[AM05] MoRh2Zn in #123: formation energy from the elements = -0.32 eV per atom
[SG4] Sr2HgAs2 in #36: formation energy from the elements = -0.87 eV per atom
[PBEsol] Mo2IrRh in #139: formation energy from the elements = -0.26 eV per atom
[HSE06] CoIn2 in #123 (remark: doubtful: it includes the strain energy of another functional's geometry): formation energy from the elements = 0.17 eV per atom
[r2SCAN-L] germanium(IV) selenide in #152: formation energy from the elements = -0.19 eV per atom [measured: GeSe2 (P21/c): formation enthalpy = -102 kJ/mol (by combustion calorimetry in fluorine)]
[PET-OMAD-S (machine-learned potential)] ordered Ga1.5Al0.5NSb in #8: formation energy from the elements = -0.25 eV per atom
[OFR2] TiAu2 in #129: formation energy from the elements = -0.32 eV per atom
[OFR2] BaCu2 in #227: formation energy from the elements = 0.16 eV per atom
[r2SCAN] HfTaB4 in #71: formation energy from the elements = -0.88 eV per atom
[PBEsol] RuTeSe in #31: formation energy from the elements = -0.39 eV per atom
[LDA] Li2CdGeBr6 in #146 (remark: doubtful: it includes the strain energy of another functional's geometry): formation energy from the elements = -1.28 eV per atom
[LDA] TiHfCN in #99 (remark: doubtful: it includes the strain energy of another functional's geometry): formation energy from the elements = -1.55 eV per atom
[r2SCAN] Au4Zn2Al in #139: formation energy from the elements = -0.23 eV per atom
[r2SCAN] aluminium tantalate in #65: formation energy from the elements = -3.19 eV per atom
[PET-OMat-S (machine-learned potential)] BaHfBi2 in #166: formation energy from the elements = -0.45 eV per atom
[HSE06] CaZn2GaAl in #44 (remark: doubtful: it includes the strain energy of another functional's geometry): formation energy from the elements = -0.32 eV per atom
[HSE06] TaMoAs2 in #44 (remark: doubtful: it includes the strain energy of another functional's geometry): formation energy from the elements = -0.49 eV per atom
[PBEsol] RhPtIrAl3 in #99: formation energy from the elements = -0.99 eV per atom
[BEEF-vdW] Rb2ZnGeSe4 in #121: formation energy from the elements = -0.84 eV per atom
[r2SCAN] vacancy-ordered double perovskite cesium titanium(IV) chloride: formation energy from the elements = -2.16 eV per atom [measured: formation enthalpy = -1797 kJ/mol]
[MACE-MPA-0+D3(BJ) (machine-learned potential)] NaLa2TaSO5 in #7: formation energy from the elements = -3.02 eV per atom
[TPSS] LiHfPdGa in #216: formation energy from the elements = -0.58 eV per atom
[TM] ordered WZrS3.5Se0.5 in #156 (remark: doubtful: it includes the strain energy of another functional's geometry): formation energy from the elements = -1.06 eV per atom
[PET-OMAD-S (machine-learned potential)] Ag2SiSe3 in #36: formation energy from the elements = -0.22 eV per atom
[vdW-DF-C09] MoTaSe4 in #187: formation energy from the elements = -0.72 eV per atom
[r2SCAN+SOC] ordered Hg0.4Zn0.6S0.6Te0.4 in #160 (remark: doubtful: it includes the strain energy of another functional's geometry): formation energy from the elements = -0.50 eV per atom
[PBEsol] SrSnSSe in #25: formation energy from the elements = -1.28 eV per atom
[HSE06] Cs2AuCl in #63: formation energy from the elements = -1.17 eV per atom
[r2SCAN] AuAl in #194: formation energy from the elements = -0.33 eV per atom [measured: AuAl (phase not stated): formation enthalpy = -77.4 kJ/mol (assumed ordered)]
[SevenNet-0 (machine-learned potential)] PtCuAgSb in F-43m: formation energy from the elements = -0.05 eV per atom
[r2SCAN] YScAl4 in #216: formation energy from the elements = -0.56 eV per atom
[LDA] BaHgO2 in #194 (remark: doubtful: it includes the strain energy of another functional's geometry): formation energy from the elements = -1.84 eV per atom